Computed values

We ran MACE-MPA-0 (machine-learned potential) on rhombohedral ordered Ga$_{1.5}$In$_{0.5}$O$_3$ (space group R3) and found that its volume is 10.7 Å3/atom.
We ran PBEsol on tetragonal Ga$_2$BAsSb$_2$ (space group I$\bar{4}$m2) (remark: doubtful: the k-mesh, or the interpolation on it, may be too coarse) and found that its density of electronic states g(E) within roughly 0.2 eV on either side of the Fermi level is 0.342 states/eV per atom.
When Li2TaNbO6 (space group C2/m) (+2.4% uniaxial strain along [100]) is calculated with PBEsol, the d$_{max}$ from Nb to its first coordination shell is 2.035 Å and the mean transverse normal strain is -0.442 %.
When hexagonal zirconium nitride (space group P6$_3$/mmc) (-0.5% [0001] uniaxial strain) is calculated with PBEsol (remark: doubtful), the avg. Fermi velocity v$_F$ is 4.777 10⁵ m/s.
When rhombohedral cadmium chloride (space group R$\bar{3}$m) is calculated with r²SCAN+rVV10, the volume is 24.7 Å3/atom. In the lab, it shows a volume of 24.94 Å³/atom (diffraction).
We ran PET-OMat-S (machine-learned potential) on trigonal In$_3$CuCo (space group P3m1) and found that its Hill-averaged shear modulus G$_H$ is 38.36 GPa, its Young's modulus (Voigt–Reuss–Hill average) is 99.67 GPa, its elastic stiffness c11 is 125.3 GPa, its elastic stiffness c12 is 66.84 GPa, its elastic stiffness c13 is 46.51 GPa and its elastic stiffness c33 is 176.8 GPa.
We ran PBEsol on tetragonal perovskite barium titanate and found that its lowest zone-centre optic mode frequency (negative when imaginary) is -118.7 1/cm, its mean electronic dielectric constant ε$_∞$ is 6.207, its orientationally averaged refractive index in the long-wavelength limit is 2.491 and its optical birefringence (extraordinary minus ordinary) is -0.158. When it is measured, the electronic permittivity is 5.3 (tetragonal perovskite, single crystal, ellipsometry), the refractive index is 2.4 (perovskite) and the size of the birefringence is 0.055 (tetragonal, single crystal, 298 K, negative, n_c - n_a = -0.055).
When RuFe3Si4 (space group R3) (+1% biaxial strain in the (0001) plane) is calculated with PBE, the volume is 11.8 Å3/atom.